1. Pd₅AuIn₄ (P4/mmm): r2SCAN+D3(BJ)+SOC electronic DOS in a window of about ±0.4 eV centered on the Fermi energy 0.314 states/eV per atom
2. Os4Sb4Te3S (P1): PET-MAD-S 1.6 (machine-learned potential) G_VRH 83.06 GPa, VRH Young's modulus 204.0 GPa, frequency of the highest optical mode at Γ in the computed cell 337.1 1/cm, mixing enthalpy with respect to P21/c OsSbTe and P21/c OsSbS 41.67 meV per atom, Poisson's ratio from the Hill-averaged bulk and shear moduli 0.228, polycrystalline P-wave velocity 4.713 km/s
3. CuGa₂AsSe₂ (I4̄m2), substitutional Br on the Se site, 1 in 10: vdW-DF2 (remark: doubtful: it includes the strain energy of another functional's geometry) substitutional energy 0.07 eV
4. Zr2TaMoC4 (P1): HSE06 electronic DOS in a window of about ±0.4 eV centered on the Fermi energy 0.284 states/eV per atom
5. Bi₃Te₂S (P3̄m1), substitutional Ti on the Bi site (next to 3 Bi), 1 in 18: HSEsol (remark: doubtful) net magnetic moment of the simulation cell (spin only) 1 μB
6. RbCa₂Cl₅ (Immm): PBEsol min. optical phonon freq. at Γ (imag. as negative) 40.52 1/cm
7. VMo3N4 (P-6m2): PBEsol electronic DOS in a window of about ±0.4 eV centered on the Fermi energy 0.509 states/eV per atom, mixing enthalpy with respect to P6̄m2 MoN and P6̄m2 VN -11.89 meV per atom
8. Zr₄AuAs (P4/mcc): HSE06 electronic DOS in a window of about ±0.4 eV centered on the Fermi energy 0.607 states/eV per atom
9. InGaAlAs₃ (C2), substitutional Sb on the As site (next to 1 Al, 1 Ga and 2 In), 1 in 18: DD-r2SCANH theoretical maximum bandgap in the neighbourhood of the Fermi energy 1.370 eV, theoretical highest occupied to lowest unoccupied eigenvalue gap 1.370 eV
10. Pt₄Ag₂Se₇S (C2), far pair: revTPSS electronic DOS in a window of about ±0.4 eV centered on the Fermi energy 0.466 states/eV per atom
11. ordered Zr₀.₅Ti₀.₅O₂ (I4₁md): r2SCAN+rVV10 ΔE_f -3.54 eV atom⁻¹; vs measured: ZrTiO4 (orthorhombic alpha-PbO2 type, disordered, Pbcn): formation enthalpy -2015 kJ/mol (powder, 298 K, oxide-melt solution calorimetry with tabulated oxide enthalpies)
12. La2Pd6B (R-3m): WC electronic DOS in a window of about ±0.4 eV centered on the Fermi energy 0.322 states/eV per atom
13. Nb₂Ru₃In (P4/mmm), (110) surface, 9.0 Å film: HISS (remark: doubtful: it includes the strain energy of another functional's geometry) surface energy σ 1.97 J/m2
14. Pt₂Ni₃Sn₄ (P3m1), neutral Ni monovacancy (next to 2 Pt and 6 Sn), 36-atom cell: r2SCAN+rVV10 electronic DOS in a window of about ±0.4 eV centered on the Fermi energy 0.424 states/eV per atom
15. CdHg4ZnS6 (Cm), (010) surface, 12.2 Å film: HISS theoretical electronic band gap 2.04 eV
16. A15 Mo₃Si, substitutional vanadium on the Si site, 1 in 8: HSE12s electronic DOS in a window of about ±0.4 eV centered on the Fermi energy 0.446 states/eV per atom